First-principles data

Compound, Symmetry, System, Method, Calculated smallest direct gap [eV], observed
cubic perovskite SnPbO3, -, -, GW (G₀W₀@PBE), 3.886, "SnPbO3 (Fd-3m): band gap = 2.8 eV (powder, UV-vis diffuse reflectance)"
Cs2IBr, R-3m, -, DFT-r2SCAN, 4.461, -
SnGeSi2O8, C2, +1.2% (100) biaxial strain, HSE06@PBE, 5.150, -
ordered Mg0.375Zn0.625Te, Pm, -, HSE06@PBE, 2.204, -
BiLi3S3, R3c, under 10 GPa, DFT-r2SCAN, 2.898, -
BaPbZr2O6, Pmm2, +3% biaxial strain in the (001) plane, LAK, 3.826, -
KNCO, R3m, -, DFT-HSE06, 6.030, -
Na6SbBi, P-6m2, uniaxial [1-100] strain of +0.5%, DFT-HSE06, 0.460, -